DFT results

| Formula | Symmetry | Case | Method | Remark | Result | lab value |
|---|---|---|---|---|---|---|
| Al1 Ti2 | P6$_{3}$/mmc | - | r²SCAN | - | density 4.128 g/cm³; mean distance to the nearest neighbour 2.669 Å; lattice constant a 4.543 Å; lattice constant c 5.523 Å; mean distance from the Al site to its 11 nearest neighbours 2.834 Å | - |
| YSc4GaN6 | P-3m1 | - | r²SCAN | - | volume 11.6 Å³/atom | - |
| B1 In1 Ti2 Zr1 | P4/mmm | - | PBEsol+DMFT | - | largest lasting moment of a d shell in the paramagnet 0.203 μB; largest instantaneous moment of a d shell 1.606 μB; mass enhancement of the quasiparticles 1.208 | - |
| In2 Nb5 Ti1 | I4/mmm | - | r²SCAN | - | volume 18.6 Å³/atom | - |
| Ag2 Au1 Cl6 Cs3 | C2/m | - | BEEF-vdW | - | volume 50.8 Å³/atom | - |
| In1 Sc1 | P4/mmm | - | PBEsol+SOC | - | computed band gap 0.00 eV | - |
| Cd3 Mg2 S1 Te4 | R3m | - | r²SCAN | - | mean electron effective mass 0.16 m_e | - |
| Co1 Se2 V6 | P$\bar{6}$2m | in the Ti$_{6}$CoSe$_{2}$ lattice | GGA-PBEsol | - | density of states within about 0.2 eV of the Fermi level 1.402 states/eV per atom; spin polarisation near the Fermi level 12.73 % | - |
| InSn | P4/mmm | - | MACE-MPA-0 (machine-learned potential) | doubtful: it relaxed to a cell whose proportions differ from the given one's by over 8% | lowest optical phonon at the zone centre (negative if imaginary) 29.31 cm⁻¹ | - |
| Hf1 In1 Pd2 | P4/mmm | - | WC+SOC | - | density of states within about 0.2 eV of the Fermi level 0.528 states/eV per atom; mean Fermi velocity 4.184 10⁵ m/s | - |
| Ga3 P2 Sb1 | I$\bar{4}$m2 | - | LDA | - | volume 22.4 Å³/atom | - |
| Ru3 V2 Zn1 | P4/mmm | [001] axis strained uniaxially by -2.4% | PET-OMAD-S (machine-learned potential) | - | lowest optical phonon at the zone centre (negative if imaginary) 114.8 cm⁻¹ | - |
| rutile tin(IV) oxide | - | [100] axis strained uniaxially by +1.2% | PET-OMat-S+D3(BJ) (machine-learned potential) | - | volume 12.5 Å³/atom | unstrained SnO2 (P42/mnm): volume 11.92 Å³/atom (diffraction) |
| In1 N4 Sc2 Y1 | I4/mmm | [110] axis strained uniaxially by +1% | r²SCAN | - | energy relative to the unstrained cell 1.123 meV/atom; uniaxial stress, positive in tension 3.039 GPa | - |
| Lu1 N3 Zr2 | I4/mmm | - | GGA-PBEsol | - | resistivity times mean free path, ρλ (in the basal plane) 8.944 10⁻¹⁶ Ω m²; resistivity times mean free path, ρλ (along c) 14.21 10⁻¹⁶ Ω m²; Poisson's ratio (Hill average) 0.219; longitudinal speed of sound in a polycrystal 7.136 km/s; transverse speed of sound in a polycrystal 4.281 km/s; elastic Debye temperature 614.1 K | - |
| Ag2P2O7 | C2/m | - | GGA-PBEsol | doubtful: the result may have an error that comes from the set-up or the analysis; without LO-TO splitting | highest zone-center phonon frequency 1087 cm-1 | - |
| thallous hexafluorophosphate | R$\bar{3}$ | - | HSE | - | bulk modulus 12 GPa | - |
| Zn3S2Te | I-4m2 | - | LDA | - | volume 21.0 Å³/atom | - |
| CsYHgF6 | P312 | +2% uniaxial strain along [0001] | HSE | - | computed smallest direct gap 5.431 eV | - |
| NiAs-type magnesium selenide | P6$_{3}$/mmc | ε$_{biax}$ = +1.5% in the (0001) plane | r²SCAN | - | volume 21.0 Å³/atom | - |
| Al1 Cu1 Ni1 Zr1 | F$\bar{4}$3m | - | GGA-PBEsol | - | elastic constant C44 62.70 GPa; Poisson's ratio (Hill average) 0.348; longitudinal speed of sound in a polycrystal 5.646 km/s; transverse speed of sound in a polycrystal 2.722 km/s; elastic Debye temperature 375.6 K | - |
| Al2 Ga1 N2 Sb1 | I$\bar{4}$m2 | - | MS1 | - | formation energy -0.31 eV/atom | - |
| Au2 Sc1 Zn1 | Fm$\bar{3}$m | - | optB88-vdW | - | formation energy -0.67 eV/atom | - |
| Ga2 Se2 Te1 | I4$_{1}$md | - | r²SCAN | without LO-TO splitting | highest zone-center phonon frequency 285 cm-1 | - |